Simulation summary

VW2CN2 (space group P-6m2, No. 187) | MACE-MPA-0 (machine-learned potential) | frequency of the lowest Γ-point optical mode (negative values denote imaginary frequencies): 96.43 cm⁻¹
ordered ScGa2Al0.5In0.5O6 (space group C2, No. 5) | B1WC (remark: doubtful: it includes the strain energy of another functional's geometry) | ScGa2AlO6–ScGa2InO6 mixing energy (C2/c endmembers as reference): 16.48 meV atom⁻¹
Zn3S2Se (space group Cmc21, No. 36), In replacing Zn (site 3 of 3), doped with 16.7% indium | BLYP (remark: doubtful) | total magnetic moment per cell: 0.306 μB | highest spin magnetic moment among all atomic sites: 0.078 μB
Sc4SbTe3 (space group Cmmm, No. 65), Sn replacing Sb, 1 in every 4 substituted | HSE12 | density of states within about 0.4 eV of the Fermi energy: 0.472 states/eV per atom
Pt8PdCu2 (space group C2/m, No. 12) | PET-OMAD-S (machine-learned potential) | formation energy from the elements: -0.07 eV/atom
CsLiTiF6 (space group P312, No. 149) | HSE06 hybrid DFT | a: 5.309 Å | unit cell dimension c: 6.465 Å | mass density: 3.175 g/cm3 | average nearest-neighbor distance ⟨d_NN⟩: 2.018 Å | minimum interatomic distance: 1.874 Å
K4Cu2SbBi (space group Amm2, No. 38), Sn replacing Sb, 1 in every 4 substituted | HSE06 hybrid DFT (remark: doubtful) | total magnetic moment per cell: 0.500 μB | highest spin magnetic moment among all atomic sites: 0.090 μB
FeCoPd2 (space group I4/mmm, No. 139), neutral antisite Co on the Fe sublattice, vs. pure elements, 32 atoms/cell | GGA-PBEsol | formation enthalpy: 0.37 eV
indium phosphate (InPO4) (space group I41/amd, No. 141) | r2SCAN meta-GGA | a: 6.690 Å | unit cell dimension c: 5.902 Å
Ti4In (space group Immm) | PET-MAD-S 1.6 (machine-learned potential) | compression modulus: 92 GPa
Fe3Pt2Ni(1 1 0) surface (space group P4/mmm, No. 123), 7.5 Å slab | HISS | work function: 4.62 eV
Ti3WAl2 (space group P4/mmm, No. 123), Cr replacing W, 1 in every 4 substituted | r2SCAN meta-GGA | substitutional energy: 0.43 eV
Hg4Zn2Se3Te3 (space group Pm), Bi substituting for Te (next to 4 Hg), 1 in 6 | HSE06 hybrid DFT | computed highest occupied to lowest unoccupied eigenvalue gap: 0.000 eV
iridium monoboride (IrB) (space group Pnma, No. 62) | HSE06 hybrid DFT | density of states within about 0.2 eV of the Fermi energy: 0.070 states/eV per atom
Zr2CoGe (space group P21/m, No. 11) | r2SCAN+rVV10 | formation energy from the elements: -0.61 eV/atom
RhNi3Si2(0 1 0) surface (space group Pmc21, No. 26), 20.7 Å slab | GGA-PBEsol | computed VBM–CBM gap: 0.00 eV
MoGeSi(1 0 0) surface (space group P4/nmm, No. 129), 13.6 Å slab | GGA-PBEsol | work function: 4.72 eV
Y5ScAs3Te3 (space group Cm, No. 8) | WC | density of states within about 0.4 eV of the Fermi energy: 0.404 states/eV per atom
NbWMo2Te8 (space group P-6m2, No. 187), Bi replacing Te (site 1 of 4), 1 in every 32 substituted | optB86b-vdW (remark: doubtful: the cells may differ in a second way, such as a distortion that only some of them made, so their differences needn't come from the stated change) | density of states within about 0.4 eV of the Fermi energy: 0.390 states/eV per atom
ordered CdS0.6Te0.4 (space group Cm, No. 8), P replacing S (site 2 of 3), 1 in every 9 substituted | r2SCAN+D4 (remark: doubtful: the moment doesn't fit the electron count, so bands are partly filled on this k-mesh) | total magnetic moment per cell: 0.552 μB | highest spin magnetic moment among all atomic sites: 0.115 μB
LiYS2 (space group I41/amd, No. 141) | MACE-MPA-0 (machine-learned potential) | formation energy from the elements: -1.85 eV/atom
Hf2WTiO8 (space group C2, No. 5), neutral O monovacancy (next to 1 Hf, 1 Ti and 1 W), 36 atoms per supercell | GGA-PBEsol | density of states within about 0.4 eV of the Fermi energy: 0.409 states/eV per atom | degree of spin polarisation around E_F: 45.01 % | total magnetic moment per cell: 4.263 μB | highest spin magnetic moment among all atomic sites: 0.608 μB
RhZn8(1 0 0) surface (space group I4/mmm, No. 139), 8.2 Å slab | GGA-PBEsol (remark: doubtful) | density of states within about 0.2 eV of the Fermi energy: 0.326 states/eV per atom
Sc4AgZnGa2 (space group R-3m, No. 166), Ti replacing Sc (8-fold site), 1 in every 16 substituted | HSE06 hybrid DFT | density of states within about 0.4 eV of the Fermi energy: 0.442 states/eV per atom | degree of spin polarisation around E_F: -4.88 % | highest spin magnetic moment among all atomic sites: 1.439 μB
LaZrTe3 (space group C2/m, No. 12) | GGA-PBEsol | θ_D from the mean sound velocity: 230.4 K
Ga3AlN4 (space group R3m), (11-20) surface, 7.9 Å film | DFT-LDA | electron affinity χ: 4.26 eV
ScIn2AlN4 (space group P3m1) | r2SCANh | computed largest spacing between adjacent energy levels near the Fermi level: 1.932 eV | computed highest occupied to lowest unoccupied eigenvalue gap: 1.932 eV
YZrMo4 (space group F-43m), neutral Y-on-Zr antisite, 24-atom cell | rMS-RPBEl | density of states within about 0.4 eV of the Fermi energy: 0.935 states/eV per atom
double perovskite Sr2InSbO6, Y replacing Sr, doped with 12.5% yttrium | GGA-PBEsol | computed largest spacing between adjacent energy levels near the Fermi level: 1.954 eV | computed highest occupied to lowest unoccupied eigenvalue gap: 0.000 eV; vs experiment: undoped Sr2InSbO6 (P21/c): band gap 4.2 eV (powder, diffuse reflectance)
MnCoCdSi(1 1 0) surface (space group P4mm, No. 99), 5.8 Å slab | DFT-LDA | work function: 4.74 eV
Au15AgIn4 (space group P4/mmm, No. 123), neutral In monovacancy (site 2 of 2), vs. pure elements, 40 atoms/cell | BEEF-vdW (remark: doubtful: it includes the strain energy of another functional's geometry) | formation enthalpy: 0.14 eV
cubic double perovskite Ba2YMoO6 | BEEF-vdW | density of states within about 0.2 eV of the Fermi energy: 0.383 states/eV per atom